First-principles data

## Zr2Fe11Si6 in R-3m
DFT-r2SCAN results
ΔHf: -0.35 eV/atom

## tetragonal Mn5N3 in I4/mmm
DFT-r2SCAN results
ΔHf: -0.54 eV/atom

## tetragonal CaFe2P4 in I4/mmm
DFT-r2SCAN results
cell volume per atom: 16.2 Å³/atom

## monoclinic Mn3O8Ti3 in P21/c
r2SCAN+U results
crystallographic density Dx: 4.44 g/cm3
energy relative to competing phases: 22 meV per atom

## rhombohedral C2NTa3 in R-3m
DFT-PBE results
ΔHf: -0.74 eV/atom

## tetragonal AsPt2SbY2 in P-4m2
DFT-PBE results
calculated bandgap energy: 0.00 eV

## tetragonal AgCuKSe2 in I-4m2
DFT-r2SCAN results
total magnetic moment per atom: 0.00 μB/atom

## K2Mn3Te4 in Ibam
DFT-r2SCAN results
calculated bandgap energy: 1.93 eV

## orthorhombic BeCo2F8Li2 in I212121
r2SCAN+U results
site magnetic moment (max.): 2.63 μB
volume magnetization μ0M: 0.47 T
energetic preference for ferromagnetism over the lowest-lying alternative ordering: 1 meV per magnetic atom

## BaCuBi in P63/mmc
DFT-HSE06 results
calculated minimum direct band gap: 0.31 eV

## tetragonal Ac3Fe2Mo2O13 in I4/mmm
r2SCAN+U results
ΔHf: -2.65 eV/atom

## tetragonal Bi4Cd4Sn in I-4
DFT-r2SCAN results
total magnetic moment per atom: 0.00 μB/atom

## rhombohedral calcium dicarbide in R-3m
DFT-r2SCAN results
ΔHf: -0.09 eV/atom
expt.: CaC2 (α): formation enthalpy -62.8 kJ/mol (298 K)

## rhombohedral Cu2GaGe2Li3 in R3m
a learned potential, on a structure that the potential relaxed and DFT didn't results
equilibrium volume V0 from ML force field relaxation only (no DFT relaxation): 13.83 Å³/atom
energy of formation ΔEf from a machine-learned interatomic potential at the geometry optimized with that potential rather than DFT: -0.203 eV/atom
MLIP energy above competing phases (MLIP-relaxed structure, no DFT relaxation): 81 meV per atom

## high-temperature monoclinic bismuth orthophosphate
DFT-HSE06 results
calculated minimum direct band gap: 5.71 eV
crystallographic density Dx: 6.06 g/cm3
energy relative to competing phases: -92 meV per atom
expt.: density 6.323 g/cm³

## beta-platinous bromide in R-3
r2SCAN+rVV10 results
crystallographic density Dx: 7.28 g/cm3
energy relative to competing phases: 31 meV per atom
crystal binding energy relative to isolated atoms: 3.29 eV/atom
expt.: PtBr2 (phase not stated): density 6.65 g/cm³ (298 K), cohesive energy 2.96 eV per atom (heats of formation)

## Be3N2 in P63/mmc
r2SCANh results
calculated bandgap energy: 4.74 eV
expt.: Be3N2 (Ia-3): band gap 3.8 eV (film, ellipsometry)

## KTlO2 in R-3m
AFQMC on cohesion (against r2SCAN) results
AFQMC correction to E_coh: 0.04 eV/atom

## trigonal cesium hexafluoroosmate(IV) in P-3m1
DFT-r2SCAN results
ΔHf: -2.54 eV/atom

## hexagonal C4Mo5Si in P-6m2
DFT-r2SCAN results
cell volume per atom: 11.2 Å³/atom

## orthorhombic B4CoU in Pbam
DFT-r2SCAN results
crystallographic density Dx: 9.76 g/cm3
energy relative to competing phases: -27 meV per atom
crystal binding energy relative to isolated atoms: 6.34 eV/atom
N(EF): 0.36 per eV per atom

## monoclinic Ga4Mn6Pt9 in C2/m
DFT-r2SCAN results
crystallographic density Dx: 13.58 g/cm3
energy relative to competing phases: 38 meV per atom
N(EF): 0.17 per eV per atom

## hexagonal HScTe in P-6m2, start: r²SCAN
GW (G0W0@r2SCAN) results
calculated bandgap energy: 1.42 eV

## Pb5Ta2O8I4 in P1
r2SCAN with spin-orbit coupling results
r²SCAN conduction-band-edge Rashba constant: 1.66 eV Å
proportion of conduction band edge spin polarization along one axis, r2SCAN meta-GGA: 89 %
overall single-axis fraction of the CBM spin texture (r2SCAN): 69 %
valley splitting Δv of the valence band edge at the r²SCAN level: 0.000 meV